{"formula": "monoclinic VMgAsO₆", "sg": "Cm", "xc": "r²SCAN", "remark": "doubtful", "me* [m_e]": 2.97}
{"formula": "SiGe", "sg": "Pmma", "case": "+5.4% shear strain between [010] and [100]", "xc": "GW (G₀W₀@PBE)", "calculated lowest direct band-gap energy E_dir [eV]": 0.882}
{"formula": "NaPb", "sg": "P4/mmm", "xc": "PBEsol", "volume [A^3/atom]": 27.5, "lab value": "NaPb (I41/acd): volume = 31.04 Å³/atom (diffraction)"}
{"formula": "Mo2N", "sg": "I41/amd", "case": "-2% biaxial strain in the (001) plane", "xc": "r²SCAN", "unit-cell edge length a [Å]": 4.178, "c lattice constant [Å]": 8.108, "theoretical density [g/cm^3]": 9.665, "average nearest-neighbor distance [Å]": 2.091, "distance from nitrogen to the closest atom in its first coordination shell [Å]": 2.091, "maximum first-shell bond length around nitrogen [Å]": 2.114, "lab value": "unstrained Mo2N (tetragonal, I41/amd): a = 4.21, c = 8.06 Å; unstrained Mo2N (β, tetragonal, I41/amd): density = 9.3 g/cm³"}